Crystal	Space group	Case	measured	Theory	Remark	Result
Rh2CuAl	P4/mmm, tetragonal	Hg substituting for Al (Hg_Al), 1 of 8 replaced	-	vdW-DF2	-	electronic density of states near the Fermi level (within about 0.4 eV) 0.865 states/eV per atom
YRh7	Fm-3m, cubic	neutral Y vacancy (V_Y), calculated in a cell of 32 atoms	-	r²SCAN	-	electronic density of states near the Fermi level (within about 0.4 eV) 1.094 states/eV per atom
Sc2Pd3Al	P-3m1, trigonal	-	-	r2SCAN+D3(BJ)	-	formation energy from the elements -0.96 eV atom⁻¹
ZrAuGa	Pnma, orthorhombic	Si substituting for Ga (Si_Ga), 1 of 8 replaced	-	r²SCAN	-	calculated E_gap (HOMO-LUMO) 0.000 eV
Zr2AuZn	P4/mmm, tetragonal	neutral Au antisite on the Zn site (Au_Zn), calculated in a cell of 32 atoms	-	HSE	-	electronic density of states near the Fermi level (within about 0.4 eV) 0.782 states/eV per atom
Sr3SeTe2	Immm, orthorhombic	-	-	SevenNet-l3i5 (machine-learned potential)	-	bulk modulus K 32 GPa
HfNiGe(100) surface	Pnma, orthorhombic	film thickness 12.9 Å	-	r²SCAN	-	electronic density of states near the Fermi level (within about 0.2 eV) 0.415 states/eV per atom
TaPt2Si3	-	(010) surface slab, approximately 9 Å thick, indexed in the unit cell of the ordered structure	-	GGA-PBEsol	-	calculated energy band gap 0.00 eV
L12-ordered Fe3Pt(311) surface	-	film thickness 4.4 Å	-	GGA-PBEsol	-	surface energy per unit area 2.48 J/m^2
YNi2CuGa4(11-20) surface	R-3m, rhombohedral	film thickness 8.1 Å	-	GGA-PBEsol	-	work function 4.30 eV
Au4CuSn3	P-6m2, hexagonal	-	-	r²SCAN	-	electronic density of states near the Fermi level (within about 0.4 eV) 0.383 states/eV per atom
BaCaAu2(110) surface	Fm-3m, cubic	film thickness 10.7 Å	-	GGA-PBEsol	-	work function 2.32 eV
Pb4O7Br	C2/m, monoclinic	distant pair	-	r²SCAN	-	d_min(Br–Br) 4.459 angstrom
Ca2LaIr	Pnma	(100) surface, 11.3 Å film	-	SCAN+rVV10	-	work function 3.01 eV
Ga3Al2PAs4	Cm	(010) surface, 6.0 Å film	-	HSE	-	calculated min. direct gap 1.161 eV
Li2BeGe	F-43m, cubic	-	-	MACE-MPA-0 (machine-learned potential)	-	volume per atom 12.0 Å³ per atom
Sb6S3Se2Te4	Cm, monoclinic	two-dimensional (2D) nanosheet, 1 layer thick	-	HSE06+D3	-	calculated min. direct gap 1.218 eV
FrZnBi(11-20) surface	P-6m2, hexagonal	film thickness 7.0 Å	-	HSE	doubtful: it includes the strain energy of another functional's geometry	surface energy per unit area 0.22 J/m^2
Co2NiAl	P4/mmm, tetragonal	Sn substituting for Al (Sn_Al), 1 of 8 replaced	-	r²SCAN	-	substitutional energy 1.58 eV
La6NO5(010) surface	C2/m, monoclinic	film thickness 16.3 Å	-	BEEF-vdW	doubtful: it includes the strain energy of another functional's geometry	surface energy per unit area 1.15 J/m^2
LaPt4CuGa2(11-20) surface	R-3m, rhombohedral	film thickness 6.4 Å	-	HSE	-	work function 4.34 eV
Sr2SbBr	R-3m, rhombohedral	-	-	GGA-PBEsol	-	bulk modulus K 25 GPa
CoPt5	P-62m, hexagonal	Au substituting for Pt (Au_Pt) (next to 2 Co and 10 Pt), 1 of 30 replaced	-	r²SCAN	-	substitutional energy 0.32 eV
V3PtN(110) surface	C2/m, monoclinic	film thickness 10.6 Å	-	r²SCAN	-	electronic density of states near the Fermi level (within about 0.2 eV) 0.795 states/eV per atom
Ba2Ag3ZnAl4	P-4m2	neutral Zn-on-Al antisite (site 2 of 3), 40-atom cell, from the pure elements	-	PET-OMat-S (machine-learned potential)	-	ΔEf 0.14 eV
InGa5Se2S4	Cm, monoclinic	Br substituting for Se (Br_Se) (site 2 of 2), 1 of 6 replaced	-	HSE06+D3(BJ)	-	calculated largest Eg near the Fermi energy 1.947 eV; calculated E_gap (HOMO-LUMO) 0.000 eV
Li2Ba2ZrS5(010) surface	C2/m, monoclinic	film thickness 4.0 Å	-	HSE	-	valence band maximum below the vacuum level 5.97 eV
orthorhombic barium digermanide	-	Bi substituting for Ge (Bi_Ge) (site 1 of 3), 1 of 32 replaced	-	SG4	doubtful: it includes the strain energy of another functional's geometry	substitutional energy 0.41 eV
SrGa2Si2(11-20) surface	P-3m1, trigonal	film thickness 4.2 Å	-	r²SCAN	-	calculated energy band gap 0.59 eV
BaCoSi2	-	(100) film, about 10 Å thick (on the ordered crystal's own axes), with La for the outermost Ba	-	HISS	-	electronic density of states near the Fermi level (within about 0.2 eV) 0.521 states/eV per atom
Ta2W9Mo	-	(10-10) film, about 8 Å thick ({211} on the underlying cubic axes)	-	GGA-PBEsol	-	electronic density of states near the Fermi level (within about 0.2 eV) 0.806 states/eV per atom
1T-PdSe2	P-3m1	sheet, 3 layers	PdSe2 (puckered pentagonal layered, Pbca): work function = 4.88 eV (film, 20 layers, Kelvin probe force microscopy)	BEEF-vdW	-	work function 5.41 eV